## AuGeSb in P213
OFR2 results
remark: doubtful
electronic density of states near the Fermi level (within about 0.4 eV): 0.351 states/eV per atom

## AgSSb in C2/m, at 6 GPa
GGA-PBEsol results
remark: without LO-TO splitting
highest phonon wavenumber at q = 0 (without LO–TO splitting): 271 cm^-1

## chalcopyrite InLiSe2
CAM-B3LYP+SOC results
calculated min. direct gap: 4.936 eV
measured: InLiSe2 (Pna21): band gap 2.83 eV (300 K, UV-vis-NIR transmission)

## As6Ga8PSb in R3m
GGA-PBEsol results
Hill shear modulus: 40.61 GPa
Young's modulus (Voigt–Reuss–Hill average): 101.4 GPa
C11: 127.2 GPa
C12: 41.31 GPa
C13: 32.77 GPa
C33: 137.8 GPa

## Se4VY in I4_1/amd
r²SCAN results
theoretical density: 4.538 g/cc
mean nearest-neighbour distance: 2.370 Å
a: 9.384 Å
cell length c: 7.575 Å
mean first-shell distance at the Se site: 2.254 Å

## ZrN2O6F2 in P-3m1
rVV10 results
heat of formation: -1.00 eV per atom

## CoCu10Ni in I4/mmm, on the lattice of Ir10CoNi
GGA-PBEsol results
remark: without LO-TO splitting
highest phonon wavenumber at q = 0 (without LO–TO splitting): 178 cm^-1

## AuNSr2 in R-3m
MACE-MPA-0 (machine-learned potential) results
C44: 29.18 GPa
Voigt-Reuss-Hill Poisson ratio ν_VRH: 0.274
polycrystalline longitudinal elastic wave velocity vl: 3.462 km/s
vt (polycrystal): 1.933 km/s
ΘD (elastic): 219.5 K